Computed values

Calculations on the (001) face of tetragonal La3 Zn2 (I4/mmm, tetragonal) (9.5 Å thick) with DFT (LDA) yield an E_vac − EF of 2.94 eV.

Calculations on Y-site Hf in cubic F6 Ga1 Y1 (Fm-3m, cubic) (on 1 of 8 sublattice sites) with DFT-r2SCAN yield a unit-cell parameter a of 8.097 angstrom and a volume change per atom of -0.514 %.

With Stillinger-Weber (force field), we obtain for orthorhombic Hg1 S3 Zn2 (Pmm2, orthorhombic) a bulk modulus of 79 GPa.

Calculations on the (11-20) face of rhombohedral Ba1 In1 Rh2 (R-3m, rhombohedral) (4.6 Å thick) with DFT-HSE06 yield a density of electronic states g(E) within roughly 0.2 eV on either side of the Fermi level of 0.711 states/eV per atom.

With DFT-r2SCAN, we obtain for h-WO3 (P6/mmm, hexagonal) a mean atomic volume of 15.1 Å^3/atom. When WO3 (P6/mmm) is measured, the volume is 14.99 Å³/atom (diffraction).

Calculations on a neutral U vacancy in Cs2U2O7 (C2/m) (33-atom cell, from the pure elements) with DFT-PBEsol yield an energy of formation of 14.12 eV.

Calculations on a two-dimensional (2D) nanosheet of orthorhombic S1 Se1 W1 (Pnma, orthorhombic) (2-layer stack) with rev-vdW-DF2 yield a hole conductivity effective mass (directional harmonic mean) of 1.078 m₀.

Calculations on a neutral Al-on-As antisite defect (site 1 of 3) in monoclinic Al2 As3 Ga4 P3 (Pm, monoclinic) (pure-element reservoirs, 24-atom supercell) with DFT-r2SCAN yield an energy of formation of 3.77 eV.